| crystal | symmetry | system | measured | method | remark | result |
|---|---|---|---|---|---|---|
| Mo2PS2 | R-3m | at 4.5 GPa | - | PBE+D3(BJ) | - | volume 15.0 Å³ per atom |
| tetragonal Hf2O8TiZr | P-42m | -2% uniaxial strain along [110] | - | DFT (PBEsol) | - | mean transverse strain 0.900 % |
| Pd2GeSi | P4mm | - | - | DFT (PBE) | doubtful | density of states within about 0.2 eV of the Fermi level 0.243 states/eV per atom |
| trigonal AlGa3N4 | P3m1 | +1% biaxial strain in the (10-10) plane | - | WC | - | hole mass (harmonic mean over directions) 0.499 m_e |
| rhombohedral AuCu3OS | R3m | - | - | PBE+U+D3 | doubtful: it relaxed to a cell whose proportions differ from the given one's by over 8%; without LO-TO splitting | highest zone-center phonon frequency 596 cm⁻¹ |
| orthorhombic Hf2N4RuTi | Pmmm | at 2 GPa | - | DFT-LDA | - | volume 10.3 Å³ per atom |
| monoclinic PbSbZn2 | Pm | - | - | DFT-LDA | doubtful: it includes the strain energy of another functional's geometry | formation energy 0.17 eV per atom |
| hexagonal O3W | P6/mmm | +0.8% uniaxial strain along [0001] | O3W (hexagonal, P6/mmm): band gap 2.74 eV (nanostructure, UV-vis diffuse reflectance) | HSE06@PBE | - | calculated band gap 2.19 eV |
| trigonal BeMgO2 | P3m1 | - | - | DFT-LDA | - | formation energy -2.80 eV per atom |
| orthorhombic Ag3Ni | Cmmm | - | - | DFT (PBE) | - | bulk modulus 109 GPa |
| SnSi5C6 | P3m1 | at 1.5 GPa | - | DFT (PBEsol) | - | volume 11.1 Å³ per atom |
| orthorhombic NbO4Zr | Pmmn | - | - | DFT (PBE) | doubtful | density of states within about 0.4 eV of the Fermi level 0.508 states/eV per atom |